Computed values

r2SCAN+D3(BJ) gives Hg$_{3}$Bi$_{2}$S$_{2}$Cl$_{8}$ in C2/m (+1.6% (100) biaxial strain) a longest Hg–neighbour distance in the first coordination sphere of 2.420 Å and an out-of-plane strain ε$_{⊥}$ for the (100) orientation of -1.309 %. HSE06 predicts that Ni$_{2}$Pd$_{2}$Au$_{3}$In$_{2}$ in P$\bar{1}$ (ordered P$\bar{1}$ structure with 57% unlike-atom pairs) has a DOS within ~0.4 eV of E$_{F}$ of 0.304 states/eV per atom. RS-DDH gives C28H22O2S4 in P21/c a calculated bandgap of 2.04 eV. LDA gives TiVSi in P4/nmm (remark: without LO-TO splitting) a highest-frequency Γ mode without LO–TO splitting of 424 cm^-1. r²SCAN predicts that BaSrB2F10 in Imm2 has a calculated bandgap of 7.92 eV. PBEsol predicts that Pd2Pt3Ni2 in I4mm has a crystal density of 15.95 g/cc, a mean nearest-neighbour distance of 2.591 Å, a length of lattice vector a of 2.721 Å, a c-axis length of 25.75 Å and an average distance from the Pd site to its 12 nearest neighbors of 2.723 Å. PBEsol predicts that Sr$_{2}$FeMoSe$_{6}$ in Fm$\bar{3}$m has a DOS within ~0.2 eV of E$_{F}$ of 0.901 states/eV per atom, a spin polarization near E$_{F}$ of -3.57 % and a highest spin magnetic moment among all atomic sites of 2.886 μ_B. r²SCAN predicts that Li$_{2}$AgAsSeS$_{3}$ in Cm (-2.4% (100) biaxial strain) has a calculated minimum vertical band gap of 1.879 eV. r2SCAN+D3(BJ) gives ordered Ga$_{0.875}$Al$_{0.125}$Te$_{0.375}$Se$_{0.625}$ in P3m1 (+1.5% (0001) biaxial strain) an electron effective mass of 0.14 mₑ. LDA predicts that Pb$_{3}$SnMgTe$_{5}$ in R3m (-3% uniaxial deformation along [11$\bar{2}$0], cell otherwise fixed) has an electron effective mass of 0.14 mₑ. HSE06+D3(BJ) gives C$_{5}$H$_{5}$Br$_{2}$N in Pca2$_{1}$ (under 1.5 GPa pressure) a cell volume per atom of 11.9 Å³/atom. Experiment gives C5H5Br2N (Pca21) at ambient pressure a volume of 13.59 Å³/atom (293 K, diffraction). HSEsol+SOC predicts that Au$_{4}$Ag$_{2}$Sn$_{3}$ in C2/m has a calculated bandgap of 0.00 eV.